Crystal & Symmetry & System & Functional & Remark & Result & expt. \\
\hline
wurtzite ZnSe & P6$_3$mc & +3% biaxial strain in the (0001) plane & DFT (PBEsol) & - & elastic strain energy 14.99 meV atom⁻¹; avg. in-plane stress (+ = tension) 3.541 GPa & - \\
γ-GaSe & R3m & -0.8% biaxial strain in the (0001) plane & PBE+D3(BJ) & - & computed energy band gap 0.98 eV & unstrained GaSe (R3m): band gap 2.0 eV \\
orthorhombic Nb$_2$Mo$_5$ & Fmmm & +2% uniaxial strain along [100] & DFT (PBE) & - & computed energy band gap 0.00 eV & - \\
B2 YZn & Pm-3m & - & DFT (PBEsol) & - & volume 21.8 Å³/atom & volume 22.90 Å³/atom (diffraction) \\
monoclinic Zr$_4$V$_4$W$_3$Re & C2/m & -1% uniaxial strain along [100] & DFT (PBE) & - & D(E) averaged from about 0.4 eV below to about 0.4 eV above E$_F$ 0.960 states/eV per atom; elastic strain energy 0.770 meV atom⁻¹; uniaxial stress (+ tensile, − compressive) -1.431 GPa & - \\
cubic Laves phase YAl$_2$ & - & - & rev-vdW-DF2 & - & Poisson's ratio (Hill) 0.203; v$_L$ (polycrystal) 6.397 km s⁻¹; polycrystalline transverse sound velocity 3.907 km s⁻¹; θ$_D$ from the mean sound velocity 471.2 K & Debye temperature 473 K (MgCu2 type, calorimetric, specific heat) \\
trigonal Cd$_2$HgZnS$_4$ & P3m1 & +1.6% biaxial strain in the (0001) plane & PBE+D3(BJ) & - & hole effective mass m$_h$* harmonically averaged over directions 0.256 m₀; elastic strain energy 3.207 meV atom⁻¹; avg. in-plane stress (+ = tension) 1.361 GPa & - \\
Ti3CoPd2Ge3 & Amm2 & - & r2SCAN meta-GGA & - & volume 14.9 Å³/atom & - \\
hexagonal BeV$_2$Zn$_3$ & P6$_3$/mmc & - & DFT (PBE) & - & volume 12.9 Å³/atom & - \\
ScInAl4N6 & Cm & -0.75% biaxial strain in the (010) plane & PET-MAD-S 1.6 (machine-learned potential) & - & volume 11.6 Å³/atom & - \\
SnPd4Te5Se5 & P3m1 & -1.5% uniaxial strain along [1-100] & DFT-LDA & - & D(E) averaged from about 0.4 eV below to about 0.4 eV above E$_F$ 0.492 states/eV per atom & - \\
VSTe & - & nanosheet & DFT (PBE) & doubtful & D(E) averaged from about 0.2 eV below to about 0.2 eV above E$_F$ 0.620 states/eV per atom; spin polarization near E$_F$ 72.40 % & - \\